Computed values

## Tb2Ir3Si [P63/mmc]
DFT-r2SCAN results
remark: 4f levels left out
calculated E_gap: 0.00 eV

## Ca3Ti2O7 [Cmc21]
DFT-HSE06 results
calculated E_gap: 4.06 eV
experimental value: band gap = 3.94 eV (single crystal, 300 K, optical absorption)